Relaxed structures from a DFT study of Ag on Mo's site in MoS2 (P63/mmc)

They can include metastable forms and reference structures, such as a clean host or a free molecule. Learned potentials proposed many of the starting structures, and made any amorphous part.

A periodic cell (1 Ag, 17 Mo and 36 S atoms, charge +1), relaxed in HSE06:
54
Lattice="9.5196 0 0 4.7598 8.2442 0 0 0 12.4361" pbc="T T T"
S 1.831 0.762 1.487
S 4.806 0.9 1.55
S 7.976 6.404 1.524
S 7.877 0.937 1.571
S 3.112 3.648 1.596
S 6.291 3.7 1.576
S 9.467 3.791 1.562
S 4.751 6.439 1.581
S 11.092 6.412 1.563
Ag 9.631 1.484 3.086
Mo 3.229 1.784 3.103
Mo 6.282 1.894 3.123
Mo 4.709 4.6 3.111
Mo 7.849 4.638 3.113
Mo 11.012 4.623 3.126
Mo 6.46 7.256 3.1
Mo 9.532 7.32 3.11
Mo 12.637 7.332 3.095
S 7.894 0.98 4.614
S 3.116 3.644 4.629
S 4.748 6.453 4.621
S 1.784 0.789 4.688
S 4.779 0.895 4.669
S 6.289 3.711 4.659
S 9.478 3.811 4.684
S 7.969 6.405 4.696
S 11.108 6.438 4.658
S 3.173 1.839 7.79
S 6.346 1.839 7.788
S 9.521 1.839 7.788
S 4.754 4.589 7.788
S 7.931 4.587 7.789
S 11.104 4.588 7.787
S 6.345 7.333 7.791
S 9.521 7.336 7.789
S 12.691 7.338 7.787
Mo 1.589 0.926 9.323
Mo 4.764 0.926 9.322
Mo 7.937 0.928 9.322
Mo 3.174 3.676 9.322
Mo 6.347 3.676 9.321
Mo 9.522 3.675 9.322
Mo 4.76 6.423 9.322
Mo 7.936 6.422 9.322
Mo 11.109 6.422 9.322
S 3.174 1.84 10.855
S 6.347 1.84 10.854
S 9.52 1.84 10.857
S 4.755 4.588 10.855
S 7.93 4.587 10.854
S 11.104 4.588 10.856
S 6.344 7.332 10.854
S 9.521 7.334 10.855
S 12.689 7.338 10.857

A periodic cell (1 Ag, 17 Mo and 36 S atoms, charge -2, net moment 3 μB), relaxed in HSE06 with forces of up to 0.11 eV/Å left:
54
Lattice="9.5196 0 0 4.7598 8.2442 0 0 0 12.4361" pbc="T T T"
S 1.777 0.818 1.5
S 4.78 0.875 1.524
S 7.798 0.876 1.533
S 9.509 3.779 1.536
S 3.129 3.637 1.602
S 6.33 3.668 1.585
S 4.755 6.422 1.595
S 7.953 6.396 1.557
S 11.093 6.417 1.555
Ag 9.541 1.537 3.111
Mo 3.261 1.756 3.108
Mo 6.248 1.826 3.11
Mo 4.736 4.576 3.108
Mo 7.895 4.611 3.108
Mo 11.062 4.636 3.108
Mo 6.418 7.276 3.108
Mo 9.526 7.317 3.108
Mo 12.633 7.299 3.108
S 3.129 3.638 4.614
S 6.33 3.67 4.632
S 4.754 6.422 4.622
S 1.775 0.818 4.715
S 4.776 0.872 4.694
S 7.796 0.875 4.684
S 9.51 3.779 4.682
S 7.954 6.394 4.66
S 11.094 6.416 4.661
S 3.174 1.824 7.793
S 6.345 1.825 7.793
S 9.52 1.824 7.79
S 4.758 4.573 7.79
S 7.933 4.571 7.79
S 11.104 4.571 7.789
S 6.345 7.318 7.792
S 9.519 7.321 7.792
S 12.692 7.322 7.791
Mo 1.59 0.91 9.327
Mo 4.763 0.911 9.329
Mo 7.936 0.911 9.328
Mo 3.174 3.659 9.328
Mo 6.348 3.66 9.328
Mo 9.522 3.66 9.328
Mo 4.761 6.407 9.328
Mo 7.934 6.404 9.327
Mo 11.109 6.405 9.327
S 3.172 1.823 10.864
S 6.348 1.824 10.865
S 9.52 1.824 10.865
S 4.758 4.572 10.865
S 7.932 4.57 10.865
S 11.105 4.571 10.865
S 6.345 7.318 10.863
S 9.52 7.317 10.863
S 12.691 7.32 10.863

A periodic cell (1 Ag, 17 Mo and 36 S atoms, net moment 1 μB), relaxed in HSE06:
54
Lattice="9.5196 0 0 4.7598 8.2442 0 0 0 12.4361" pbc="T T T"
S 1.848 0.752 1.453
S 7.97 6.389 1.541
S 4.793 0.906 1.562
S 7.844 0.928 1.552
S 3.107 3.648 1.597
S 6.288 3.702 1.574
S 9.48 3.789 1.556
S 11.102 6.422 1.564
S 4.749 6.453 1.588
Ag 9.689 1.578 3.077
Mo 3.208 1.767 3.105
Mo 6.286 1.884 3.108
Mo 4.706 4.602 3.107
Mo 7.853 4.625 3.118
Mo 11.017 4.627 3.117
Mo 6.451 7.285 3.098
Mo 9.535 7.318 3.108
Mo 12.634 7.353 3.101
S 7.864 0.942 4.64
S 3.111 3.645 4.623
S 6.283 3.7 4.649
S 4.75 6.46 4.616
S 1.828 0.764 4.736
S 4.79 0.906 4.651
S 9.481 3.814 4.688
S 7.962 6.404 4.676
S 11.109 6.434 4.652
S 3.173 1.838 7.791
S 6.344 1.839 7.79
S 9.52 1.837 7.788
S 4.754 4.587 7.789
S 7.929 4.585 7.789
S 11.103 4.587 7.788
S 6.343 7.331 7.793
S 9.519 7.334 7.79
S 12.69 7.336 7.789
Mo 1.589 0.924 9.324
Mo 4.762 0.925 9.324
Mo 7.936 0.926 9.323
Mo 3.173 3.674 9.323
Mo 6.346 3.674 9.323
Mo 9.521 3.673 9.322
Mo 4.758 6.421 9.324
Mo 7.934 6.419 9.323
Mo 11.108 6.42 9.323
S 3.173 1.839 10.857
S 6.345 1.839 10.857
S 9.519 1.838 10.859
S 4.754 4.586 10.858
S 7.931 4.584 10.856
S 11.103 4.586 10.858
S 6.344 7.33 10.856
S 9.519 7.332 10.857
S 12.689 7.335 10.858

A periodic cell (1 Ag, 17 Mo and 36 S atoms, net moment 5 μB), relaxed in HSE06:
54
Lattice="9.5196 0 0 4.7598 8.2442 0 0 0 12.4361" pbc="T T T"
S 1.694 0.842 1.531
S 7.841 0.864 1.535
S 9.508 3.801 1.523
S 7.949 6.426 1.544
S 4.763 0.903 1.553
S 3.166 3.661 1.58
S 6.349 3.667 1.579
S 4.762 6.417 1.581
S 11.096 6.426 1.551
Mo 3.215 1.812 3.108
Mo 6.299 1.821 3.106
Ag 9.54 1.85 3.104
Mo 4.755 4.578 3.106
Mo 7.918 4.641 3.104
Mo 11.109 4.628 3.104
Mo 6.39 7.284 3.107
Mo 9.519 7.329 3.106
Mo 12.658 7.292 3.106
S 3.165 3.663 4.631
S 6.351 3.667 4.631
S 4.762 6.415 4.632
S 1.695 0.84 4.686
S 4.765 0.901 4.66
S 7.842 0.863 4.677
S 9.508 3.797 4.681
S 7.951 6.423 4.668
S 11.096 6.423 4.66
S 3.174 1.832 7.789
S 6.347 1.832 7.789
S 9.52 1.833 7.789
S 4.76 4.58 7.789
S 7.933 4.58 7.79
S 11.107 4.58 7.789
S 6.347 7.329 7.789
S 9.52 7.329 7.79
S 12.693 7.33 7.788
Mo 1.59 0.92 9.324
Mo 4.764 0.92 9.324
Mo 7.937 0.92 9.323
Mo 3.177 3.668 9.324
Mo 6.35 3.668 9.324
Mo 9.523 3.668 9.323
Mo 4.763 6.416 9.323
Mo 7.936 6.416 9.323
Mo 11.11 6.416 9.323
S 3.174 1.832 10.859
S 6.348 1.832 10.859
S 9.52 1.833 10.857
S 4.76 4.581 10.858
S 7.933 4.58 10.857
S 11.106 4.581 10.858
S 6.347 7.329 10.858
S 9.521 7.328 10.857
S 12.693 7.329 10.858

A periodic cell (MoS2), relaxed in DD-RSH-CAM:
{"group": "P2_1/m", "cell": {"a": 3.173, "b": 12.436, "c": 3.173, "beta": 120.0}, "sites": [["Mo", "2e", 0.3347, 0.25, 0.666], ["S", "4f", 0.3331, 0.6267, 0.6667]]}

The host's own cell (MoS2), relaxed in DD-RSH-CAM with the lattice held:
{"group": "P6_3/mmc", "cell": {"a": 3.173, "c": 12.436}, "sites": [["Mo", "2c", "1/3", "2/3", 0.25], ["S", "4f", "1/3", "2/3", 0.6265]]}

A periodic cell (1 Ag, 17 Mo and 36 S atoms, charge +1, net moment 2 μB), relaxed in DD-RSH-CAM with forces of up to 0.12 eV/Å left:
54
Lattice="9.5196 0 0 4.7598 8.2442 0 0 0 12.4361" pbc="T T T"
S 1.832 0.764 1.435
S 7.806 0.875 1.507
S 9.49 3.791 1.548
S 7.963 6.391 1.541
S 4.788 0.903 1.561
S 3.132 3.657 1.584
S 6.323 3.682 1.584
S 4.756 6.432 1.569
S 11.095 6.405 1.566
Ag 9.591 1.612 2.987
Mo 3.196 1.784 3.09
Mo 6.302 1.846 3.113
Mo 4.726 4.594 3.104
Mo 7.904 4.628 3.13
Mo 11.04 4.611 3.122
Mo 6.428 7.303 3.086
Mo 9.526 7.321 3.105
Mo 12.642 7.342 3.087
S 4.765 0.905 4.643
S 3.136 3.648 4.626
S 6.309 3.682 4.649
S 4.755 6.448 4.614
S 11.112 6.434 4.643
S 1.751 0.802 4.683
S 7.83 0.897 4.681
S 9.49 3.836 4.714
S 7.947 6.424 4.672
S 3.174 1.834 7.778
S 6.345 1.836 7.777
S 9.521 1.835 7.776
S 4.757 4.585 7.776
S 7.932 4.584 7.776
S 11.105 4.584 7.774
S 6.346 7.331 7.778
S 9.519 7.332 7.777
S 12.693 7.333 7.776
Mo 1.591 0.923 9.311
Mo 4.764 0.923 9.31
Mo 7.937 0.924 9.309
Mo 3.176 3.672 9.308
Mo 6.349 3.673 9.308
Mo 9.523 3.673 9.308
Mo 4.762 6.42 9.31
Mo 7.937 6.419 9.309
Mo 11.11 6.419 9.308
S 3.174 1.837 10.842
S 6.347 1.838 10.841
S 9.519 1.837 10.843
S 4.758 4.584 10.842
S 7.932 4.584 10.841
S 11.105 4.585 10.841
S 6.346 7.329 10.841
S 9.52 7.33 10.841
S 12.689 7.333 10.841

A periodic cell (1 Ag, 17 Mo and 36 S atoms, net moment 3 μB), relaxed in DD-RSH-CAM with forces of up to 0.12 eV/Å left:
54
Lattice="9.5196 0 0 4.7598 8.2442 0 0 0 12.4361" pbc="T T T"
S 1.757 0.817 1.502
S 7.781 0.845 1.494
S 9.508 3.837 1.535
S 7.954 6.425 1.549
S 4.764 0.909 1.566
S 3.156 3.663 1.59
S 6.359 3.67 1.587
S 4.759 6.423 1.579
S 11.097 6.423 1.563
Ag 9.504 1.645 3.078
Mo 3.202 1.801 3.107
Mo 6.31 1.82 3.106
Mo 4.757 4.586 3.108
Mo 7.947 4.649 3.115
Mo 11.074 4.631 3.113
Mo 6.406 7.294 3.102
Mo 9.522 7.331 3.108
Mo 12.651 7.308 3.103
S 4.766 0.909 4.648
S 3.159 3.662 4.629
S 6.356 3.667 4.632
S 4.759 6.428 4.629
S 1.744 0.826 4.696
S 7.798 0.854 4.701
S 9.508 3.85 4.697
S 7.949 6.433 4.668
S 11.102 6.43 4.652
S 3.175 1.837 7.791
S 6.347 1.836 7.791
S 9.521 1.836 7.789
S 4.761 4.585 7.789
S 7.933 4.585 7.789
S 11.107 4.585 7.788
S 6.347 7.332 7.791
S 9.521 7.333 7.79
S 12.694 7.332 7.79
Mo 1.591 0.924 9.324
Mo 4.764 0.924 9.324
Mo 7.938 0.924 9.323
Mo 3.178 3.673 9.323
Mo 6.351 3.673 9.323
Mo 9.524 3.673 9.322
Mo 4.764 6.419 9.324
Mo 7.937 6.419 9.323
Mo 11.111 6.419 9.323
S 3.175 1.837 10.857
S 6.347 1.836 10.857
S 9.521 1.837 10.858
S 4.761 4.584 10.858
S 7.934 4.584 10.856
S 11.107 4.585 10.856
S 6.347 7.331 10.856
S 9.521 7.331 10.856
S 12.693 7.331 10.856

A periodic cell (1 Ag, 17 Mo and 36 S atoms, charge -1, net moment 2 μB), relaxed in DD-RSH-CAM with forces of up to 0.10 eV/Å left:
54
Lattice="9.5196 0 0 4.7598 8.2442 0 0 0 12.4361" pbc="T T T"
S 1.698 0.821 1.531
S 7.848 0.819 1.529
S 9.524 3.9 1.497
S 7.953 6.437 1.543
S 11.1 6.433 1.548
S 4.766 0.907 1.56
S 3.149 3.64 1.592
S 6.374 3.642 1.591
S 4.773 6.385 1.579
Mo 3.194 1.773 3.103
Mo 6.314 1.789 3.108
Ag 9.312 2.013 3.116
Mo 4.764 4.554 3.105
Mo 7.937 4.678 3.11
Mo 11.095 4.653 3.108
Mo 6.39 7.278 3.101
Mo 9.521 7.336 3.105
Mo 12.672 7.258 3.103
S 3.15 3.639 4.619
S 6.372 3.643 4.624
S 4.774 6.388 4.627
S 1.691 0.825 4.669
S 7.843 0.815 4.688
S 4.762 0.905 4.651
S 9.523 3.913 4.727
S 7.949 6.443 4.667
S 11.102 6.436 4.663
S 3.177 1.829 7.787
S 6.351 1.828 7.789
S 9.525 1.83 7.787
S 4.764 4.576 7.788
S 7.935 4.579 7.79
S 11.112 4.578 7.789
S 6.35 7.326 7.789
S 9.524 7.328 7.789
S 12.699 7.326 7.789
Mo 1.595 0.917 9.324
Mo 4.767 0.918 9.323
Mo 7.942 0.917 9.323
Mo 3.182 3.663 9.323
Mo 6.354 3.664 9.323
Mo 9.528 3.666 9.322
Mo 4.769 6.412 9.323
Mo 7.939 6.414 9.323
Mo 11.116 6.413 9.323
S 3.177 1.828 10.86
S 6.352 1.828 10.858
S 9.525 1.831 10.859
S 4.765 4.575 10.859
S 7.936 4.578 10.856
S 11.112 4.578 10.856
S 6.351 7.326 10.858
S 9.525 7.326 10.857
S 12.699 7.325 10.857

A periodic cell (1 Ag, 17 Mo and 36 S atoms, charge -2, net moment 1 μB), relaxed in DD-RSH-CAM with forces of up to 0.12 eV/Å left:
54
Lattice="9.5196 0 0 4.7598 8.2442 0 0 0 12.4361" pbc="T T T"
S 1.718 0.785 1.51
S 7.849 0.848 1.51
S 9.49 3.92 1.468
S 7.938 6.433 1.538
S 4.762 0.916 1.564
S 3.118 3.63 1.597
S 6.357 3.644 1.581
S 4.754 6.382 1.571
S 11.102 6.429 1.559
Mo 3.178 1.749 3.108
Mo 6.332 1.793 3.086
Mo 4.74 4.547 3.098
Mo 11.042 4.641 3.109
Mo 7.925 4.675 3.099
Mo 6.383 7.252 3.098
Mo 9.515 7.338 3.097
Mo 12.669 7.287 3.086
Ag 9.678 2.032 3.176
S 4.783 0.915 4.632
S 3.127 3.634 4.614
S 6.358 3.638 4.608
S 4.748 6.387 4.617
S 11.114 6.448 4.635
S 1.753 0.762 4.725
S 7.871 0.855 4.654
S 7.94 6.433 4.658
S 9.492 3.959 4.763
S 3.172 1.828 7.79
S 6.346 1.827 7.789
S 9.518 1.829 7.79
S 4.757 4.576 7.791
S 7.928 4.579 7.791
S 11.104 4.579 7.789
S 6.343 7.325 7.791
S 9.517 7.327 7.791
S 12.691 7.329 7.788
Mo 1.59 0.915 9.326
Mo 4.762 0.917 9.327
Mo 7.933 0.916 9.327
Mo 3.173 3.662 9.326
Mo 6.348 3.662 9.327
Mo 9.52 3.668 9.325
Mo 4.76 6.413 9.327
Mo 7.932 6.412 9.327
Mo 11.11 6.413 9.326
S 3.171 1.827 10.865
S 6.347 1.825 10.867
S 9.518 1.831 10.862
S 4.757 4.575 10.862
S 7.93 4.577 10.861
S 11.105 4.578 10.862
S 6.344 7.326 10.864
S 9.519 7.324 10.863
S 12.691 7.327 10.865

A periodic cell (1 Ag, 17 Mo and 36 S atoms, charge -3), relaxed in DD-RSH-CAM with forces of up to 0.13 eV/Å left:
54
Lattice="9.5196 0 0 4.7598 8.2442 0 0 0 12.4361" pbc="T T T"
S 9.498 3.923 1.444
S 1.697 0.802 1.51
S 7.852 0.844 1.516
S 7.931 6.441 1.549
S 11.101 6.438 1.55
S 4.756 0.909 1.553
S 3.127 3.63 1.601
S 6.365 3.642 1.588
S 4.756 6.383 1.581
Mo 3.193 1.758 3.11
Mo 6.314 1.781 3.09
Mo 4.747 4.546 3.102
Mo 7.94 4.67 3.095
Mo 11.065 4.658 3.105
Mo 6.37 7.254 3.108
Mo 9.515 7.338 3.1
Mo 12.665 7.272 3.096
Ag 9.645 2.036 3.152
S 4.775 0.908 4.647
S 7.875 0.851 4.649
S 3.129 3.635 4.611
S 6.372 3.638 4.602
S 4.749 6.382 4.625
S 11.106 6.445 4.649
S 1.735 0.779 4.739
S 7.939 6.431 4.653
S 9.502 3.939 4.767
S 3.172 1.827 7.787
S 6.347 1.825 7.786
S 9.519 1.831 7.787
S 4.758 4.577 7.789
S 7.93 4.578 7.788
S 11.104 4.579 7.786
S 6.344 7.326 7.787
S 9.516 7.328 7.789
S 12.692 7.331 7.783
Mo 1.59 0.914 9.325
Mo 4.762 0.917 9.328
Mo 7.935 0.916 9.326
Mo 3.173 3.662 9.326
Mo 6.349 3.661 9.326
Mo 9.52 3.669 9.326
Mo 4.761 6.413 9.326
Mo 7.931 6.411 9.326
Mo 11.111 6.413 9.323
S 3.17 1.826 10.867
S 6.35 1.824 10.87
S 9.519 1.831 10.864
S 4.758 4.575 10.863
S 7.93 4.577 10.864
S 11.105 4.579 10.863
S 6.344 7.327 10.865
S 9.52 7.322 10.864
S 12.691 7.328 10.865

A periodic cell (1 Ag, 17 Mo and 36 S atoms, charge -4, net moment 1 μB), relaxed in DD-RSH-CAM with forces of up to 0.18 eV/Å left:
54
Lattice="9.5196 0 0 4.7598 8.2442 0 0 0 12.4361" pbc="T T T"
S 1.786 0.748 1.461
S 7.806 0.828 1.537
S 9.49 3.869 1.484
S 4.761 0.892 1.571
S 3.133 3.628 1.601
S 6.339 3.644 1.593
S 4.743 6.419 1.6
S 7.947 6.397 1.554
S 11.091 6.407 1.559
Mo 3.196 1.756 3.11
Mo 6.29 1.795 3.109
Ag 9.682 1.899 3.106
Mo 4.738 4.562 3.11
Mo 7.913 4.642 3.112
Mo 11.064 4.627 3.111
Mo 6.42 7.263 3.11
Mo 9.515 7.303 3.11
Mo 12.624 7.286 3.111
S 4.762 0.892 4.649
S 3.133 3.628 4.62
S 6.338 3.643 4.628
S 4.744 6.419 4.622
S 7.809 0.827 4.682
S 9.49 3.87 4.74
S 7.947 6.399 4.667
S 11.091 6.405 4.661
S 1.788 0.748 4.76
S 3.166 1.815 7.791
S 6.347 1.818 7.795
S 9.52 1.818 7.794
S 4.758 4.567 7.793
S 7.923 4.561 7.79
S 11.104 4.567 7.794
S 6.342 7.313 7.797
S 9.517 7.314 7.795
S 12.684 7.312 7.788
Mo 1.587 0.903 9.326
Mo 4.761 0.91 9.327
Mo 7.938 0.901 9.326
Mo 3.175 3.651 9.325
Mo 6.346 3.65 9.326
Mo 9.518 3.658 9.326
Mo 4.753 6.402 9.326
Mo 7.932 6.392 9.326
Mo 11.108 6.398 9.325
S 3.166 1.815 10.862
S 6.348 1.817 10.859
S 9.52 1.819 10.858
S 4.758 4.564 10.858
S 7.923 4.56 10.86
S 11.105 4.567 10.857
S 6.343 7.313 10.857
S 9.519 7.311 10.856
S 12.684 7.312 10.862

A periodic cell (1 Ag, 17 Mo and 36 S atoms, charge -5), relaxed in DD-RSH-CAM with forces of up to 0.18 eV/Å left:
54
Lattice="9.5196 0 0 4.7598 8.2442 0 0 0 12.4361" pbc="T T T"
S 1.729 0.788 1.517
S 7.742 0.798 1.494
S 9.488 3.885 1.489
S 4.743 0.905 1.577
S 3.142 3.646 1.605
S 6.347 3.645 1.602
S 4.746 6.422 1.61
S 7.934 6.422 1.565
S 11.084 6.414 1.57
Mo 3.196 1.786 3.119
Mo 6.279 1.794 3.118
Ag 9.508 1.858 3.112
Mo 4.748 4.571 3.118
Mo 11.077 4.636 3.115
Mo 7.925 4.658 3.113
Mo 6.405 7.276 3.122
Mo 9.502 7.318 3.119
Mo 12.621 7.275 3.124
S 3.141 3.647 4.63
S 6.352 3.647 4.628
S 4.744 6.417 4.635
S 1.74 0.782 4.74
S 7.743 0.794 4.748
S 4.744 0.905 4.662
S 9.488 3.864 4.722
S 7.937 6.413 4.671
S 11.082 6.407 4.668
S 3.177 1.837 7.801
S 6.345 1.836 7.805
S 9.537 1.839 7.819
S 4.766 4.587 7.787
S 7.917 4.582 7.786
S 11.115 4.583 7.81
S 6.33 7.31 7.782
S 9.508 7.321 7.798
S 12.696 7.326 7.796
Mo 1.625 0.868 9.328
Mo 4.758 0.91 9.327
Mo 7.947 0.913 9.326
Mo 3.215 3.686 9.327
Mo 6.337 3.699 9.328
Mo 9.515 3.723 9.327
Mo 4.772 6.398 9.327
Mo 7.898 6.403 9.328
Mo 11.115 6.42 9.329
S 3.174 1.833 10.85
S 6.347 1.837 10.85
S 9.534 1.84 10.835
S 11.121 4.581 10.849
S 4.764 4.588 10.866
S 7.914 4.581 10.867
S 6.334 7.312 10.878
S 9.512 7.318 10.86
S 12.696 7.326 10.857

A periodic cell (1 Ag, 17 Mo and 36 S atoms, charge -3), relaxed in DD-RSH-CAM with forces of up to 0.22 eV/Å left:
54
Lattice="9.5196 0 0 4.7598 8.2442 0 0 0 12.4361" pbc="T T T"
S 1.778 0.805 1.492
S 7.725 0.817 1.481
S 9.499 3.785 1.535
S 7.964 6.402 1.546
S 4.748 0.898 1.557
S 3.175 3.657 1.588
S 6.352 3.654 1.59
S 11.093 6.383 1.571
S 4.761 6.453 1.597
Ag 9.494 1.598 3.116
Mo 3.232 1.806 3.107
Mo 6.262 1.805 3.109
Mo 4.763 4.596 3.106
Mo 7.93 4.644 3.105
Mo 11.104 4.593 3.106
Mo 6.446 7.295 3.106
Mo 9.511 7.307 3.107
Mo 12.621 7.304 3.108
S 3.173 3.661 4.625
S 6.353 3.655 4.622
S 11.091 6.378 4.643
S 4.763 6.452 4.618
S 1.777 0.802 4.715
S 7.716 0.81 4.748
S 4.751 0.894 4.66
S 9.499 3.787 4.682
S 7.963 6.4 4.665
S 3.174 1.823 7.79
S 6.347 1.819 7.789
S 9.521 1.823 7.793
S 4.76 4.573 7.792
S 7.935 4.571 7.789
S 11.105 4.569 7.787
S 6.348 7.32 7.788
S 9.52 7.322 7.79
S 12.687 7.322 7.784
Mo 1.594 0.905 9.329
Mo 4.762 0.913 9.331
Mo 7.933 0.905 9.328
Mo 3.173 3.656 9.329
Mo 6.352 3.655 9.329
Mo 9.523 3.663 9.328
Mo 4.761 6.411 9.328
Mo 7.933 6.404 9.328
Mo 11.112 6.402 9.328
S 3.171 1.82 10.871
S 6.348 1.817 10.872
S 9.52 1.822 10.864
S 4.762 4.572 10.865
S 7.934 4.57 10.867
S 11.106 4.569 10.868
S 6.348 7.32 10.869
S 9.521 7.316 10.866
S 12.689 7.321 10.869

A periodic cell (1 Ag, 17 Mo and 36 S atoms, charge -3), relaxed in DD-RSH-CAM with forces of up to 0.21 eV/Å left:
54
Lattice="9.5196 0 0 4.7598 8.2442 0 0 0 12.4361" pbc="T T T"
S 1.782 0.787 1.464
S 7.765 0.822 1.495
S 9.514 3.816 1.518
S 4.758 0.893 1.565
S 3.149 3.639 1.596
S 6.346 3.658 1.588
S 4.751 6.434 1.6
S 7.952 6.401 1.557
S 11.099 6.409 1.557
Ag 9.542 1.688 3.11
Mo 3.208 1.771 3.109
Mo 6.275 1.805 3.107
Mo 4.746 4.577 3.108
Mo 7.922 4.629 3.108
Mo 11.073 4.633 3.106
Mo 6.424 7.288 3.109
Mo 9.524 7.303 3.109
Mo 12.624 7.303 3.113
S 3.147 3.64 4.62
S 6.345 3.658 4.626
S 4.753 6.432 4.621
S 7.758 0.813 4.737
S 4.763 0.891 4.652
S 9.512 3.812 4.694
S 7.954 6.4 4.659
S 11.096 6.402 4.661
S 1.786 0.783 4.755
S 3.173 1.82 7.788
S 6.347 1.819 7.787
S 9.52 1.822 7.79
S 4.759 4.571 7.79
S 7.932 4.569 7.787
S 11.104 4.569 7.785
S 6.345 7.317 7.787
S 9.518 7.319 7.788
S 12.688 7.32 7.782
Mo 1.592 0.903 9.327
Mo 4.762 0.911 9.329
Mo 7.934 0.905 9.326
Mo 3.172 3.654 9.327
Mo 6.35 3.654 9.328
Mo 9.522 3.66 9.327
Mo 4.76 6.408 9.327
Mo 7.932 6.402 9.327
Mo 11.111 6.401 9.326
S 3.172 1.818 10.87
S 6.349 1.817 10.871
S 9.52 1.821 10.863
S 4.759 4.569 10.864
S 7.933 4.568 10.866
S 11.106 4.569 10.867
S 6.347 7.317 10.868
S 9.52 7.315 10.865
S 12.689 7.319 10.868

A periodic cell (1 Ag, 17 Mo and 36 S atoms, charge -1), relaxed in DD-RSH-CAM with forces of up to 0.11 eV/Å left:
54
Lattice="9.5196 0 0 4.7598 8.2442 0 0 0 12.4361" pbc="T T T"
S 1.661 0.813 1.532
S 7.846 0.817 1.48
S 4.75 0.915 1.549
S 9.495 3.936 1.485
S 4.758 6.33 1.529
S 7.932 6.437 1.53
S 3.109 3.618 1.597
S 6.394 3.63 1.576
S 11.096 6.411 1.554
Mo 12.702 7.264 3.045
Mo 3.165 1.741 3.101
Mo 6.348 1.757 3.065
Mo 4.752 4.519 3.086
Mo 11.052 4.643 3.131
Mo 7.961 4.678 3.101
Mo 6.339 7.235 3.068
Mo 9.512 7.351 3.086
Ag 9.582 2.126 3.314
S 7.907 0.847 4.606
S 4.782 0.916 4.623
S 3.141 3.62 4.618
S 6.386 3.621 4.595
S 4.747 6.353 4.601
S 7.918 6.459 4.643
S 11.139 6.484 4.616
S 1.705 0.781 4.687
S 9.508 4.076 4.831
S 3.173 1.825 7.795
S 6.347 1.824 7.795
S 9.519 1.828 7.794
S 4.759 4.574 7.796
S 7.926 4.578 7.799
S 11.109 4.578 7.796
S 6.344 7.323 7.798
S 9.519 7.325 7.797
S 12.694 7.325 7.796
Mo 1.59 0.914 9.331
Mo 4.763 0.915 9.331
Mo 7.937 0.915 9.332
Mo 3.176 3.66 9.331
Mo 6.348 3.659 9.331
Mo 9.522 3.666 9.328
Mo 4.762 6.41 9.332
Mo 7.934 6.412 9.332
Mo 11.112 6.412 9.33
S 3.172 1.825 10.867
S 6.348 1.824 10.869
S 9.52 1.831 10.865
S 4.758 4.571 10.866
S 7.931 4.575 10.863
S 11.107 4.576 10.863
S 6.345 7.325 10.867
S 9.521 7.324 10.866
S 12.693 7.324 10.867

A periodic cell (1 Ag, 17 Mo and 36 S atoms, charge +1), relaxed in DD-RSH-CAM:
54
Lattice="9.5196 0 0 4.7598 8.2442 0 0 0 12.4361" pbc="T T T"
S 1.838 0.758 1.484
S 7.976 6.405 1.523
S 4.805 0.9 1.551
S 7.871 0.934 1.567
S 3.113 3.648 1.595
S 6.291 3.7 1.576
S 9.466 3.795 1.559
S 4.752 6.44 1.58
S 11.091 6.411 1.564
Ag 9.629 1.487 3.087
Mo 3.228 1.788 3.105
Mo 6.282 1.894 3.123
Mo 4.71 4.601 3.111
Mo 7.851 4.638 3.112
Mo 11.014 4.621 3.126
Mo 6.46 7.254 3.099
Mo 9.53 7.319 3.11
Mo 12.638 7.331 3.094
S 7.888 0.978 4.619
S 3.117 3.646 4.63
S 4.748 6.453 4.622
S 1.79 0.785 4.69
S 4.779 0.895 4.668
S 6.29 3.712 4.659
S 9.477 3.814 4.686
S 7.969 6.405 4.697
S 11.108 6.438 4.657
S 3.173 1.838 7.791
S 6.346 1.838 7.788
S 9.521 1.839 7.789
S 4.754 4.589 7.788
S 7.931 4.587 7.79
S 11.104 4.588 7.788
S 6.344 7.333 7.791
S 9.521 7.335 7.79
S 12.691 7.337 7.788
Mo 1.589 0.926 9.323
Mo 4.764 0.926 9.322
Mo 7.937 0.928 9.322
Mo 3.174 3.676 9.322
Mo 6.347 3.676 9.321
Mo 9.523 3.675 9.321
Mo 4.76 6.424 9.322
Mo 7.937 6.422 9.321
Mo 11.11 6.423 9.322
S 3.174 1.839 10.855
S 6.347 1.84 10.854
S 9.52 1.84 10.856
S 4.755 4.588 10.855
S 7.93 4.587 10.853
S 11.104 4.587 10.856
S 6.344 7.332 10.853
S 9.521 7.334 10.854
S 12.689 7.338 10.857

A periodic cell (1 Ag, 17 Mo and 36 S atoms, charge -2, net moment 3 μB), relaxed in DD-RSH-CAM with forces of up to 0.12 eV/Å left:
54
Lattice="9.5196 0 0 4.7598 8.2442 0 0 0 12.4361" pbc="T T T"
S 1.781 0.816 1.498
S 4.781 0.874 1.523
S 7.794 0.874 1.53
S 9.509 3.783 1.533
S 3.129 3.637 1.602
S 6.331 3.668 1.586
S 4.755 6.423 1.596
S 7.953 6.396 1.557
S 11.093 6.418 1.555
Ag 9.541 1.543 3.111
Mo 3.262 1.755 3.108
Mo 6.249 1.825 3.11
Mo 4.736 4.576 3.108
Mo 7.897 4.613 3.108
Mo 11.06 4.636 3.108
Mo 6.42 7.276 3.108
Mo 9.525 7.317 3.108
Mo 12.632 7.299 3.108
S 3.129 3.638 4.613
S 6.33 3.67 4.631
S 4.754 6.423 4.621
S 1.779 0.816 4.718
S 4.777 0.872 4.695
S 7.793 0.873 4.687
S 9.51 3.783 4.685
S 7.954 6.395 4.66
S 11.094 6.416 4.661
S 3.174 1.824 7.793
S 6.345 1.824 7.793
S 9.52 1.824 7.79
S 4.757 4.573 7.79
S 7.933 4.571 7.79
S 11.104 4.571 7.789
S 6.345 7.318 7.793
S 9.519 7.321 7.792
S 12.692 7.321 7.791
Mo 1.59 0.91 9.327
Mo 4.763 0.911 9.329
Mo 7.936 0.911 9.328
Mo 3.175 3.659 9.327
Mo 6.348 3.66 9.328
Mo 9.522 3.66 9.328
Mo 4.761 6.407 9.328
Mo 7.934 6.404 9.327
Mo 11.109 6.405 9.327
S 3.172 1.823 10.864
S 6.347 1.824 10.864
S 9.52 1.824 10.865
S 4.758 4.572 10.865
S 7.932 4.57 10.864
S 11.104 4.571 10.865
S 6.345 7.318 10.863
S 9.52 7.316 10.863
S 12.691 7.32 10.863
